Compound, Space group, Case, Functional, Remark, Result, observed
SiS2, P21/c, +1.5% biaxial strain in the (100) plane, PBE+D3(BJ), -, longest S bond length in the first coordination shell 2.151 Å; perpendicular strain ε_⊥ along the (100) normal -0.620 %, -
SnGe2O6, C2, -, rigid-ion Morse (force field), without LO-TO splitting, maximum zone-center phonon frequency (no LO-TO splitting) 1010 cm-1, -
InAlO3, R-3c, -, GW (G0W0@PBE), -, theoretical energy band gap 3.7 eV, -
FeMoAs2, Pmn2_1, "(100)-plane biaxial strain: -4.5%, cell clamped out of plane", PBE, -, average nearest-neighbor distance 2.401 Å; shortest center-to-vertex distance in the Mo coordination polyhedron 2.389 Å; longest Mo bond length in the first coordination shell 2.522 Å, -
La4Ni3O8, I4/mmm, -, MACE-MPA-0 (machine-learned potential), -, cell volume per atom 14 Å3/atom, volume 13.72 Å³/atom (diffraction)
Pd4Au3Ag2In3, P-3m1, at 6 GPa, PBEsol, -, cell volume per atom 16 Å3/atom, -
Sr4Hf3O10, I4/mmm, -, HSE03, -, theoretical E_g (direct) 5.241 eV, -
CrTiCN, Cm, -0.75% biaxial strain in the (001) plane, PBEsol, -, electronic density of states near the Fermi level (within about 0.4 eV) 0.415 states/eV per atom; maximum local spin moment 1.675 μ_B; total energy per atom referenced to zero strain 2.062 meV per atom; average in-plane stress (tensile positive) -4.707 GPa, -
Fe6SiO8, P6_3mc, -, PBE+U, -, cell volume per atom 15 Å3/atom, -
Al2PSb, R3m, -, LDA, doubtful: the gap is so narrow that the bands may be inverted, harmonic average of the effective mass of holes over crystal directions 0.204 m_0, -
hexagonal diamond Sn, P63/mmc, -, LDA, doubtful, electronic density of states near the Fermi level (within about 0.2 eV) 0.064 states/eV per atom, -
scandium orthotantalate (ScTaO4), I4_1md, -, PBE, -, a 6.795 Å; c-axis length 6.327 Å; density 6.591 g/cm^3; average nearest-neighbor distance 1.998 Å, -
CoCuAl2, P-6m2, -, rSCAN, -, electronic density of states near the Fermi level (within about 0.2 eV) 0.325 states/eV per atom; degree of spin polarisation around E_F -5.90 %; maximum local spin moment 1.116 μ_B, -
ZrTiSn2Se8, -, isolated sheet, PBEsol, -, CBM depth below vacuum 5.5 eV, -
Na2CaSnO4, C2/m, -0.8% biaxial strain parallel to (010), LDA, -, average in-plane stress (tensile positive) -1.466 GPa, -
SnPtS4, P2/m, +1% biaxial strain parallel to (001), PBE+D3(BJ), -, cell volume per atom 20 Å3/atom, -
SnSi4C, P3m1, "(0001)-plane biaxial strain: +1.6%, cell clamped out of plane", r2SCAN, -, electronic density of states near the Fermi level (within about 0.2 eV) 0.141 states/eV per atom; total energy per atom referenced to zero strain 5.032 meV per atom; average in-plane stress (tensile positive) 2.786 GPa, -
InGaAlSb3, Cm, -, PBE, -, effective mass of electrons 0.03 m_0, -
TlAuNAs, R3m, at 3 GPa, PET-OMat-S (machine-learned potential), -, cell volume per atom 20 Å3/atom, -
Zr5Ge3, P6_3/mcm, -, r2SCAN, -, electronic density of states near the Fermi level (within about 0.4 eV) 0.443 states/eV per atom, -
sodium monosulfide (Na2S), P6_3/mmc, -, PBEsol, -, cell volume per atom 20 Å3/atom, Na2S (Fm-3m): volume 23.39 Å³/atom (diffraction)
graphite (carbon), P6_3/mmc, +1% biaxial strain parallel to (0001), GFN1-xTB (tight binding), -, total energy per atom referenced to zero strain 7.783 meV per atom; average in-plane stress (tensile positive) 14.24 GPa, -
PtHg2GaPb2, R-3m, shear strain of +4.5% between the [0001] and [11-20] directions, r2SCAN, -, electronic density of states near the Fermi level (within about 0.2 eV) 0.362 states/eV per atom, -
2H-WSSe, P63mc, -, PBE, -, theoretical E_g (direct) 1.723 eV, "WSSe (alloy, P63/mmc): optical gap 1.77 eV (1 layer, micro-photoluminescence peak)"